orthorhombic Be2SnZn2Te5 (Imm2) / GGA-PBEsol (remark: doubtful) / average electronic part of the relative permittivity 11.24 / long-wavelength refractive index n∞ averaged over polarisation directions 3.352
monoclinic Pb2WO5 (C2/c) / GGA-PBEsol / average electronic part of the relative permittivity 8.107 / long-wavelength refractive index n∞ averaged over polarisation directions 2.847
cubic KTaO3 (Pm-3m), -1.2% uniaxial deformation along [001] / GGA-PBEsol / average electronic part of the relative permittivity 5.441 / long-wavelength refractive index n∞ averaged over polarisation directions 2.333 / birefringence Δn (ne − no) -0.009 [experiment: unstrained KTaO3 (Pm-3m): electronic permittivity = 4.3 (single crystal, infrared reflectivity), refractive index = 2.2 (at 632.8 nm)]
orthorhombic NaLi5Br2I4 (Cmmm) / AM05 / average electronic part of the relative permittivity 3.743 / long-wavelength refractive index n∞ averaged over polarisation directions 1.935
orthorhombic Rb3K3Hg3Te2Se (Imm2) / r²SCAN / average electronic part of the relative permittivity 5.666 / long-wavelength refractive index n∞ averaged over polarisation directions 2.380
tetragonal BeAg2SiSe4 (I-4) / r2SCAN+D4 / average electronic part of the relative permittivity 6.875 / long-wavelength refractive index n∞ averaged over polarisation directions 2.622
orthorhombic Sr2HgF6 (Immm) / GGA-PBEsol / average electronic part of the relative permittivity 2.690 / long-wavelength refractive index n∞ averaged over polarisation directions 1.640
tetragonal ordered Hf0.5Zr0.5O2 (P-4m2), (1+1) SL / r²SCAN / average electronic part of the relative permittivity 4.902 / long-wavelength refractive index n∞ averaged over polarisation directions 2.214 / birefringence Δn (ne − no) -0.120
LiScC (F-43m), +2% uniaxial strain along [111], other dimensions held / GGA-PBEsol (remark: doubtful) / average electronic part of the relative permittivity 11.47 / long-wavelength refractive index n∞ averaged over polarisation directions 3.387
trigonal Cs2ThI6 (P-3m1) / r2SCAN+D4 / average electronic part of the relative permittivity 3.559 / long-wavelength refractive index n∞ averaged over polarisation directions 1.887 / birefringence Δn (ne − no) -0.030
monoclinic BaHBr2 (P2/m) / LDA / average electronic part of the relative permittivity 3.434 / long-wavelength refractive index n∞ averaged over polarisation directions 1.853
triclinic Mg2Be4SeS5 (P1) / r²SCAN / average electronic part of the relative permittivity 4.653 / long-wavelength refractive index n∞ averaged over polarisation directions 2.157
monoclinic GaAlInB2N5 (Cm) / r²SCAN / average electronic part of the relative permittivity 5.490 / long-wavelength refractive index n∞ averaged over polarisation directions 2.343
monoclinic Rb4TeSeS4 (Cm) / GGA-PBEsol (remark: doubtful) / average electronic part of the relative permittivity 5.725 / long-wavelength refractive index n∞ averaged over polarisation directions 2.393
tetragonal LaBiO2Se (I4mm), same cell size and shape as LaBiO2Te / r²SCAN (remark: doubtful: two programs disagree under PBEsol) / average electronic part of the relative permittivity 7.585 / long-wavelength refractive index n∞ averaged over polarisation directions 2.754
rhombohedral NaBiHf2O6 (R3), under uniaxial strain of +3% in the [11-20] direction, other dimensions fixed / r2SCAN+D3(BJ)-ATM / average electronic part of the relative permittivity 4.554 / long-wavelength refractive index n∞ averaged over polarisation directions 2.134
KAgTl2O2 (Cm) / r2SCAN+D3(BJ)-ATM (remark: doubtful) / average electronic part of the relative permittivity 7.085 / long-wavelength refractive index n∞ averaged over polarisation directions 2.662
orthorhombic Na3Ba2CaP2Bi (Amm2) / AM05 (remark: doubtful) / average electronic part of the relative permittivity 10.08 / long-wavelength refractive index n∞ averaged over polarisation directions 3.175
KAuICl (Cm) / AM05 / average electronic part of the relative permittivity 2.643 / long-wavelength refractive index n∞ averaged over polarisation directions 1.626
SbTaO4 (I41/a) / r2SCAN+D3(BJ) / average electronic part of the relative permittivity 6.465 / long-wavelength refractive index n∞ averaged over polarisation directions 2.543 / birefringence Δn (ne − no) -0.177 [experiment: SbTaO4 (stibiotantalite, Pna21): refractive index = 2.45 (at 589 nm, greatest principal value), size of the birefringence = 0.08 (single crystal, at 589 nm)]
rhombohedral Ba2LaTaSe6 (R-3) / GGA-PBEsol (remark: doubtful) / average electronic part of the relative permittivity 11.29 / long-wavelength refractive index n∞ averaged over polarisation directions 3.360
monoclinic BaMg2Pb3S6 (C2/m) / GGA-PBEsol (remark: doubtful) / average electronic part of the relative permittivity 8.795 / long-wavelength refractive index n∞ averaged over polarisation directions 2.966
tetragonal SrWO4 / r2SCAN+D3(BJ) / average electronic part of the relative permittivity 3.375 / long-wavelength refractive index n∞ averaged over polarisation directions 1.837 / birefringence Δn (ne − no) 0.009 [experiment: refractive index = 1.8678 (scheelite, single crystal, at 808 nm, along c, minimum deviation prism)]
orthorhombic In2SbPS6 (Pmn21) / GGA-PBEsol (remark: doubtful) / average electronic part of the relative permittivity 9.978 / long-wavelength refractive index n∞ averaged over polarisation directions 3.159